First-principles data

Task: estimate the PET-OMAD-S (machine-learned potential) result for La2MoO6 (space group No. 121) (P = 6 GPa).
Answer: average volume per atom 15.8 A^3/atom
In experiments on La2MoO6 (I-42m) at ambient pressure, the volume is 14.85 Å³/atom (diffraction).

Q: What does PBEsol give for Ga7N5P2 (space group No. 119) (under uniaxial strain of +2% in the [001] direction)?
A: The average volume per atom is 13.6 A^3/atom.

Task: estimate the r2SCAN result for MnCoTiSi2 (space group I-4m2) (remark: doubtful).
Answer: average volume per atom 13.5 A^3/atom

Q: What does PBEsol give for PuSi3 (space group No. 123)?
A: The average volume per atom is 15.7 A^3/atom.

Q: What does GAM give for Al2CoCu3Hf2 (space group No. 156) (under uniaxial strain of +0.8% in the [11-20] direction)?
A: The average volume per atom is 15.2 A^3/atom.

Task: estimate the r2SCAN+rVV10 result for Ru3Ge (space group P63/mmc).
Answer: average volume per atom 13.6 A^3/atom

Task: estimate the HSE06 result for CsF3K2 (space group No. 164).
Answer: average volume per atom 22.0 A^3/atom

Q: What does r2SCAN+rVV10 give for MnTl12 (space group No. 204)?
A: The average volume per atom is 28.2 A^3/atom.

Task: estimate the SevenNet-l3i5 (machine-learned potential) result for Sc2AlNbO7 (space group Cm).
Answer: average volume per atom 13.5 A^3/atom

Q: What does PET-OMat-S (machine-learned potential) give for CrTa4NbSi6 (space group P2/m)?
A: The average volume per atom is 16.6 A^3/atom.

Q: What does PBEsol give for LaCrO3 (lanthanum chromite) (space group No. 167)?
A: The average volume per atom is 11.4 A^3/atom.
Experimentally, LaCrO3 (R-3c) has a volume of 11.79 Å³/atom (diffraction).

Task: estimate the PBEsol result for AuCu3Sn6 (space group No. 166).
Answer: average volume per atom 21.1 A^3/atom

Task: estimate the r2SCAN result for IrAl2BiO8 (space group Cmmm).
Answer: average volume per atom 10.6 A^3/atom

Q: What does optB88-vdW give for CO2 (space group P42/mnm) (at 6 GPa)?
A: The average volume per atom is 10.8 A^3/atom.
When CO2 (Pa-3) at ambient pressure is measured, the volume is 14.82 Å³/atom (150 K, diffraction).

Task: estimate the revTPSS result for CdSiN2 (space group R-3m).
Answer: average volume per atom 15.5 A^3/atom

Task: estimate the vdW-DF3-opt2 result for AlBaCu2 (space group No. 166).
Answer: average volume per atom 22.4 A^3/atom

Q: What does r2SCAN give for Ag8Ta (space group No. 139)?
A: The average volume per atom is 17.5 A^3/atom.

Q: What does optPBE-vdW give for Mn3Co4Si (space group I4/mmm)?
A: The average volume per atom is 11.4 A^3/atom.

Task: estimate the MACE-MPA-0 (machine-learned potential) result for Co3Ni (space group No. 166) ((0001) in-plane biaxial strain of -1.5%).
Answer: average volume per atom 10.7 A^3/atom

Q: What does HSEsol give for Co2Ag2Ir3 (space group Cm) (remark: doubtful: it relaxed to a cell whose proportions differ from the given one's by over 8%)?
A: The average volume per atom is 14.4 A^3/atom.

Task: estimate the r2SCAN+rVV10 result for HfRuFeGe (space group F-43m).
Answer: average volume per atom 14.0 A^3/atom

Q: What does r2SCAN give for MoNb2O8 (space group No. 35) ((001) in-plane biaxial strain of +1%)?
A: The average volume per atom is 14.2 A^3/atom.

Q: What does r2SCAN give for Sr3SiN3 (space group R-3)?
A: The average volume per atom is 18.2 A^3/atom.

Q: What does SevenNet-0 (machine-learned potential) give for ZrTaCoNi3 (space group Cm) (Cm order with 42% unlike pairs)?
A: The average volume per atom is 13.4 A^3/atom.